Compound	Symmetry	Case	expt.	Functional	Remark	Electron work function [eV]
PtNiGe	Pmmn	(100)-oriented surface, 4.2 Å thin film	-	DFT-PBEsol	-	4.92
PtCuAl$_{4}$	I422	(100)-oriented surface, 6.1 Å thin film	-	MS2	-	4.46
RhWO2S2	Cmmm	(010) surface, 12.0 Å film	-	DFT-PBE	-	5.50
ZnAl	R-3m	(11-20)-oriented surface, 5.7 Å thin film	-	DFT-PBE	-	4.29
2H-tantalum disulfide	-	free-standing 2D crystal, number of layers: 3	TaS2 (P63/mmc): work function 5.6 eV	DFT (LDA)	-	6.21
RuO2	Pa-3	(110) surface, 3.4 Å film	RuO2 (P42/mnm): work function 5 eV (approximate, electrode)	DFT (r2SCAN)	-	5.33
B31 nickel monosilicide	-	(001)-oriented surface, 14.0 Å thin film	NiSi (Pnma): work function 4.82 eV	WC	-	4.35
D023 ZrAl3	I4/mmm	(100) surface, 8.0 Å film	ZrAl3 (phase not stated): work function 3.31 eV (1400 K, approximate)	DFT (r2SCAN)	-	4.31
Ir2Ni	-	(0001) film, about 13 Å thick ({111} on the underlying cubic axes), with Pd for the outermost Ir	-	DFT-PBEsol	-	5.15
ScBiSb2Te6	-	Cd substituting for Sb (site 1 of 2) in a sheet, 1 in 4	-	DFT-PBEsol	doubtful	5.07
cobalt monoboride (CoB)	Pnma	(001)-oriented surface, 3.9 Å thin film	-	DFT-PBEsol	-	5.32
HfVSe$_{4}$	P2/m	free-standing 2D crystal, number of layers: 2	-	DFT (LDA)	-	5.55
alpha-magnesium	-	(10-10)-oriented surface, 22.0 Å thin film	Mg (P63/mmc): work function 3.66 eV	PBE+D3(BJ)	-	3.72
SrAgNiAs$_{2}$	I-4m2	(100)-oriented surface, 8.5 Å thin film	-	DFT (r2SCAN)	-	3.79
NbCd$_{3}$	Pm-3m	(111)-oriented surface, 12.2 Å thin film	-	DFT (r2SCAN)	-	4.13
B1 lanthanum monoselenide	-	(110)-oriented surface, 6.4 Å thin film	-	DFT (r2SCAN)	-	2.28
half-Heusler ScAuSn	-	(110)-oriented surface, 11.5 Å thin film	-	hybrid DFT (HSE06)	-	4.12
PtNiGeSi	P2$_{1}$/m	(010)-oriented surface, 5.3 Å thin film	-	r²SCAN+rVV10	-	4.85
dinickel germanide (Ni$_{2}$Ge)	P6$_{3}$/mmc	(11-20)-oriented surface, 6.0 Å thin film	-	PW91	-	4.71
FeMn	Pm-3m	(110)-oriented surface, 5.9 Å thin film	-	DFT (LDA)	-	5.29
ordered Ta$_{0.5}$Nb$_{0.5}$Al$_{3}$	C2/m	(010)-oriented surface, 9.6 Å thin film	-	DFT-PBEsol	-	4.43
Ta2WS6	-	sheet	-	DFT (r2SCAN)	-	6.05
Zr$_{2}$S$_{2}$SeTe	Pm	free-standing 2D crystal, 1L	-	PBE+D3(BJ)	-	4.94
PbSnSe2Te	R3m	sheet, 3 layers	-	rVV10	doubtful	5.10
Si$_{2}$CGe	R3m	(11-20)-oriented surface, 7.0 Å thin film	-	revPBE	-	4.58
manganese arsenide (MnAs)	Pnma	(100)-oriented surface, 5.4 Å thin film	-	DFT-PBEsol	-	4.70
Co3Ge2	P-6m2	(11-20) surface, 5.8 Å film	-	DFT-PBEsol	-	4.91
TiSSe	-	neutral $\mathrm{V_{Ti}}$ in a sheet, simulation box of 36 atoms	-	DFT-PBE	doubtful	5.96
PdBiSb	P-1	(100)-oriented surface, 8.0 Å thin film	-	DFT-PBE	-	4.45
barium monosilicide (BaSi)	Cmcm	(001)-oriented surface, 4.1 Å thin film	-	DFT-PBE	-	2.22
CsCl-type CoFe	-	(110)-oriented surface, 5.9 Å thin film	-	DFT-PBEsol	-	4.99
Mo$_{3}$Se$_{4}$	R-3m	free-standing 2D crystal, 1L	-	DFT (LDA)	-	4.97